crystal; symmetry; system; method; remark; result; experiment
Al4AsPSb2; I-42m, #121; -; PBEsol; -; "elastic stiffness c33 95.96 GPa; elastic stiffness c44 43.71 GPa; largest normal-mode wavenumber at the simulation cell's Brillouin-zone center 377.9 cm⁻¹; ν_H 0.273; hardness (Vickers, empirical estimate) 5.210 GPa; longitudinal acoustic velocity (polycrystalline average) 5.411 km s⁻¹"; -
Cu2SnS3; Imm2; -; r2SCAN; -; V/N 20.0 Å^3/atom; Cu2SnS3 (Cc): volume = 20.06 Å³/atom (293 K, diffraction)
CdPt2; P-3m1, #164; -; r2SCAN; -; "electronic DOS in a window of about ±0.2 eV centered on the Fermi energy 0.505 states/eV per atom; mean magnitude of the group velocity on the Fermi surface 6.523 10⁵ m/s; isotropically averaged Drude plasma energy 6.413 eV; ħω_p,ab 7.185 eV; Drude ħω_p (c-axis component) 4.484 eV; ρ × λ (directional average) 9.014 10⁻¹⁶ Ω m²"; -
wolframite-type NiO4W; -; (001)-plane biaxial strain: +2%, cell clamped out of plane; PBEsol+DMFT; not the ground state; "largest persistent d-electron local moment in the paramagnet 1.872 μB; highest instantaneous on-site magnetic moment of the d electrons 1.910 μB"; -
NaBrCl2; P63/mmc; -; r2SCAN; without LO-TO splitting; highest-frequency Γ mode without LO–TO splitting 311 cm⁻¹; -
AsGa2N; R3m, #160; -; PET-OMAD-S (machine-learned potential); -; "G_VRH 38.55 GPa; Young's modulus (Voigt–Reuss–Hill average) 101.8 GPa; elastic stiffness c11 135.3 GPa; elastic stiffness c12 72.78 GPa; elastic stiffness c13 59.95 GPa; elastic stiffness c33 205.4 GPa"; -
Ta4AlW5; P4/mmm; -1% biaxial strain in the (001) plane; PBEsol; -; "electronic DOS in a window of about ±0.2 eV centered on the Fermi energy 0.751 states/eV per atom; strain energy per atom 3.919 meV per atom; average in-plane stress (tensile positive) -3.712 GPa"; -
AsIr2SbSe2; P2_1, #4; -; PBEsol; -; "average ε_∞ 18.00; directionally averaged long-wavelength refractive index 4.242"; -
HfS8Sn3; P2, #3; -; r2SCAN; -; "calculated density 4.914 g/cc; ⟨d_NN⟩ 2.524 Å; length of lattice vector a 5.811 Å; cell length b 7.214 Å; unit-cell edge length c 6.377 Å; angle between the a and c axes of the conventional cell 90.55 degrees"; -
BeS4Zn3; P-43m, #215; -; SevenNet-0 (machine-learned potential); -; formation enthalpy -0.87 eV per atom; -
CsK3Te2; P-4m2; on the lattice of CsK3Se2; HSE06; -; calculated min. direct gap 3.166 eV; -
Ag2LaTe4Y; P2_1, #4; -; r2SCAN; -; V/N 31.6 Å^3/atom; -
Ba2SrSeO6; Fm-3m; -; optB88-vdW; -; V/N 15.4 Å^3/atom; -
AuO; P42/mmc; -; HSE06; -; frequency of the lowest Γ-point optical mode (negative values denote imaginary frequencies) 108.1 cm⁻¹; -
ScInN2; R3m; -0.5% biaxial strain in the (0001) plane; PBEsol; -; "strain energy per atom 0.701 meV per atom; average in-plane stress (tensile positive) -1.376 GPa"; -
In2SbTe; P4/mmm, #123; -; TM; -; "resistivity–mean free path product in the basal plane 15.46 10⁻¹⁶ Ω m²; out-of-plane (c-axis) ρλ product 17.28 10⁻¹⁶ Ω m²"; -
AgAl2CuSe4; I-4, #82; -; LDA; -; formation enthalpy -0.59 eV per atom; -
Ta3Te4; P6_3/m, #176; -; PBEsol; -; formation enthalpy -0.31 eV per atom; -
As2LaP; Pm, #6; -; r2SCAN; -; V/N 23.8 Å^3/atom; -
Ag2PdPt5; Immm, #71; -; EAM (force field); -; "aggregate shear-wave velocity V_S 1.883 km s⁻¹; θ_D from the mean sound velocity 256.6 K"; -
CuRu3Ti4; Pmmm, #47; -; PBEsol; -; bulk modulus K 208 GPa; -
Ag8Ge; I4/mmm, #139; -; SevenNet-0 (machine-learned potential); -; formation enthalpy 0.04 eV per atom; -
HfMoPdTi; F-43m, #216; at the lattice parameters of HfTiMoCu; MS1; -; "electronic DOS in a window of about ±0.2 eV centered on the Fermi energy 0.386 states/eV per atom; mean magnitude of the group velocity on the Fermi surface 4.009 10⁵ m/s"; -
AgInZr2; Pmm2, #25; -; HSE06; doubtful: it includes the strain energy of another functional's geometry; formation enthalpy -0.16 eV per atom; -
LuScCu2O2Se2; P4mm; -; PBEsol; -; V/N 14.9 Å^3/atom; -
Mg2ScZrAu2Ag2; P-4m2; -; PBEsol; without LO-TO splitting; highest-frequency Γ mode without LO–TO splitting 263 cm⁻¹; -
Al7P4Sb3; R3m, #160; -; PBEsol; -; "elastic stiffness c44 30.94 GPa; ν_H 0.274; hardness (Vickers, empirical estimate) 5.486 GPa; longitudinal acoustic velocity (polycrystalline average) 5.896 km s⁻¹; aggregate shear-wave velocity V_S 3.288 km s⁻¹; θ_D from the mean sound velocity 378.2 K"; -
AgPt; P4/mmm, #123; 3/3 SL; EAM (force field); -; V/N 15.9 Å^3/atom; -
C40 Ge2Ta; -; at p = 15 GPa; r2SCAN+SOC; -; electronic DOS in a window of about ±0.2 eV centered on the Fermi energy 0.334 states/eV per atom; -
NbO3Rb; P4mm, #99; -; PBEsol; -; largest normal-mode wavenumber at the simulation cell's Brillouin-zone center 886.7 cm⁻¹; -
wurtzite AsIn; P6_3mc, #186; -; HISS; -; calculated band gap 0.84 eV; AsIn (wurtzite, P63mc): band gap = 0.44 eV (nanostructure, 300 K, polarized photocurrent spectroscopy)
Mo7Nb; I4/mmm, #139; -; PET-OMat-S (machine-learned potential); -; formation enthalpy -0.04 eV per atom; -